Calculated properties

Calculations on FeKSe2 [No. 15] with DFT-r2SCAN yield a computed min. direct gap of 1.25 eV.
With DFT-r2SCAN, we obtain for Hg3Te4Tl2 [No. 15] a ΔE_f of -0.25 eV/atom.
With DFT-HSE06, we obtain for orthorhombic perovskite NdO3Sc (remark: 4f levels left out) a computed min. direct gap of 6.15 eV. Experiment gives NdO3Sc (Pnma) a band gap of 5.52 eV (film, ellipsometry).
With DFT-r2SCAN, we obtain for CdLi2O4Si [No. 121] a ΔE_f of -2.38 eV/atom.
Calculations on schafarzikite-type As2CoO4 with a study of an altermagnet's splitting in HSE06 (with r2SCAN+U's k-mesh correction) (remark: from a coarse k-mesh) yield a HSE06 mean altermagnetic band splitting of 0.028 eV.
Calculations on Cs2H4Mg [No. 139] with r2SCAN+rVV10 yield a theoretical density of 3.70 g/cc, an energy relative to the most stable decomposition products of 0 meV per atom and a cohesive energy of 2.18 eV/atom.
With DFT-PBE, we obtain for DyNi4P2 [P42/mnm] a bulk modulus B of 171 GPa.
Calculations on Cl5CrK3 [No. 15] with r2SCAN+U+rVV10 yield a cell volume per atom of 26.1 Å³/atom.